Calculated properties

Calculations on Br2 Cl2 Li2 Mn1 [Pmm2, No. 25] with r²SCAN+SOC yield a net magnetization of 0.71 μB per atom.
Calculations on InGaSSe [Pmn21] with DFT-LDA yield an electron effective mass of 0.20 m_0.
Calculations on Al2 As1 B2 P1 Sb2 [Cm, No. 8] with PET-MAD-S 1.6 (machine-learned potential) yield a mean atomic volume of 19.9 Å³/atom.
Calculations on the (001) surface of WMo2Si6 [Fmmm] (13.6 Å film) with rev-vdW-DF2 (remark: doubtful: it includes the strain energy of another functional's geometry) yield a γ_surf of 2.50 J/m2.
With HSE, we obtain for the (010) surface of Cd3 Se2 Te1 [Fdd2, No. 43] (d_slab = 19.8 Å) a mean nearest-neighbor separation of 2.669 Å, a height difference between the highest and lowest nuclei in the film of 18.22 Å and a smallest interatomic separation of 2.585 Å.
Calculations on the (110) surface of Ta2W2VC5 (tantalum tungsten vanadium carbide) [I4/mmm, No. 139] (d_slab = 4.4 Å) with HSE yield a calculated bandgap of 0.00 eV.
With r²SCAN, we obtain for a phosphorus substitutional on boron (P_{B}) in NbPtB (niobium platinum boride) [Cmcm, No. 63] (substitution level 1/10) an electronic density of states near the Fermi level (within about 0.4 eV) of 0.389 states/eV per atom.
With DFT-LDA, we obtain for the (110) surface of B1 Nb1 O4 [F-43m, No. 216] (d_slab = 13.4 Å) an electron affinity of 5.17 eV.
With GGA-PBEsol, we obtain for a nickel substitutional on cobalt (Ni_{Co}) in Rh4CoAl5 intermetallic [P4/mmm, No. 123] (substitution level 1/4) an electronic density of states near the Fermi level (within about 0.4 eV) of 0.344 states/eV per atom, a spin polarisation in the vicinity of the Fermi level of 1.72 % and a largest single-site spin moment (m_max) of 0.356 μB.
Calculations on the (111) surface of L12 AgCu3 [Pm-3m, No. 221] (d_slab = 6.4 Å) with rev-vdW-DF2 yield an E_vac − EF of 5.00 eV.
With HSE, we obtain for a chlorine substitutional on tellurium (Cl_{Te}) in D4 silver antimony ditelluride (x_Cl = 6.25%) a calculated energy of the lowest unoccupied state relative to the highest occupied state of 0.000 eV.
With HSE, we obtain for Al1 Ba1 H1 Si1 [P3m1, No. 156] a calculated bandgap of 1.24 eV.
Calculations on a ruthenium substitutional on iridium (Ru_{Ir}) in iridium dinitride (IrN2) [P2_1/c, No. 14] (substitution level 1/12) with r²SCAN+rVV10 yield a calculated max. energy gap near EF of 0.363 eV and a calculated energy of the lowest unoccupied state relative to the highest occupied state of 0.000 eV.
With BEEF-vdW, we obtain for the (10-10) surface of Sr6ZnBi2 intermetallic [P-62m, No. 189] (d_slab = 22.9 Å) (remark: doubtful: it includes the strain energy of another functional's geometry) a γ_surf of 0.40 J/m2.
With GGA-PBEsol, we obtain for a neutral silver interstitial (Ag_{i}) in Ag1 Bi1 O1 Se1 [P4/nmm, No. 129] (32-atom host supercell) a calculated max. energy gap near EF of 0.660 eV and a calculated energy of the lowest unoccupied state relative to the highest occupied state of 0.000 eV. In the lab, undoped Ag1 Bi1 O1 Se1 (P4/nmm) shows a band gap of 0.95 eV (powder, diffuse reflectance).
Calculations on a neutral Co vacancy in Co4NiSi5 [P4/m] (30-atom cell) with HSE yield an electronic density of states near the Fermi level (within about 0.4 eV) of 0.223 states/eV per atom, a spin polarisation in the vicinity of the Fermi level of -1.00 %, a cell spin magnetic moment of 4.271 μB and a largest single-site spin moment (m_max) of 0.922 μB.
Calculations on the (010) surface of Ag2SnSe3 (silver tin selenide) [Cmc2_1, No. 36] (d_slab = 3.7 Å) with r²SCAN yield a γ_surf of 0.26 J/m2.
Calculations on a palladium substitutional on gold (Pd_{Au}) (next to 11 Au and 1 Ti) in TiAu8 intermetallic [I4/mmm, No. 139] (substitution level 1/24) with r²SCAN+SOC (remark: doubtful: it includes the strain energy of another functional's geometry) yield a substitutional energy of -0.43 eV.
With DFT-LDA, we obtain for an antimony substitutional on lead (Sb_{Pb}) (6-fold site) in Rh3Pb2S2 (rhodium lead sulfide) [R-3m, No. 166] (substitution level 1/8) (remark: doubtful: the average over energy may be far from the value at the Fermi level itself, and can even change the other way) an electronic density of states near the Fermi level (within about 0.4 eV) of 0.538 states/eV per atom.
With revTPSS, we obtain for the (110) surface of NaSrAs (sodium strontium arsenide) [F-43m, No. 216] (d_slab = 7.6 Å) an electron affinity of 2.70 eV.
Calculations on ZrTiFe2H2 [C2/m] with SOGGA11 yield a mean atomic volume of 10.7 Å³/atom.
Calculations on the (10-11) surface of Pd3Te4 (palladium telluride) [R-3m, No. 166] (d_slab = 10.5 Å) with r²SCAN yield an E_vac − EF of 4.78 eV.
With HSE, we obtain for Zn3Sn5O8 (zinc tin oxide) [P4mm, No. 99] a calculated bandgap of 1.78 eV.
With r²SCAN, we obtain for Ni3 S2 Se2 Sn1 [C2, No. 5] a cell parameter a of 11.90 Å, a unit cell dimension b of 5.354 Å and a unit-cell edge length c of 5.401 Å.
With HSE, we obtain for the (001) surface of Sc3Ag2Ga4 intermetallic [C2/m, No. 12] (d_slab = 21.8 Å) an electronic density of states near the Fermi level (within about 0.2 eV) of 0.364 states/eV per atom.
With r²SCAN, we obtain for CaLa2P (calcium lanthanum phosphide) [R-3m, No. 166] a cell parameter a of 4.125 Å, a unit-cell edge length c of 30.73 Å, a theoretical density of 3.839 g cm⁻³, a mean nearest-neighbor separation of 3.209 Å and a smallest interatomic separation of 2.904 Å.
Calculations on the (110) surface of PdAuIn2 intermetallic [P4/mmm, No. 123] (d_slab = 7.0 Å) with r²SCAN+SOC (remark: doubtful: it includes the strain energy of another functional's geometry) yield a γ_surf of 0.61 J/m2.
With r²SCAN+SOC, we obtain for Sb2 Si1 Zr6 [P31m, No. 157] an electronic density of states near the Fermi level (within about 0.4 eV) of 0.554 states/eV per atom.
With SOGGA, we obtain for a neutral V-on-Mn antisite in VWMoMn [F-43m] (32-atom cell, from the pure elements) (remark: doubtful: the cells may be in different spin or electronic states, so their differences needn't come from the stated change) a formation enthalpy of -0.18 eV.
Calculations on the neutral platinum vacancy (Vac_{Pt}) (site 2 of 5) in VCoPt14 intermetallic [P4/mmm, No. 123] (32-atom host supercell) with r²SCAN yield a mean outward displacement of first-shell atoms from the defect site of -0.048 Å and a displacement d_max of the most displaced host atom of 0.069 Å.
Calculations on TaTiNb22 intermetallic [C2/m, No. 12] with HSEsol yield an electronic density of states near the Fermi level (within about 0.4 eV) of 1.196 states/eV per atom.
Calculations on the (0001) surface of Ru4Co [R-3m] (10.6 Å film) with PET-OMat-S (machine-learned potential) yield a γ_surf of 2.19 J/m2.